Cd2SnO4 [Pbam]
functional: DFT-HSE06
cell volume per atom: 13 Å³ per atom
measured: volume = 12.51 Å³/atom (diffraction)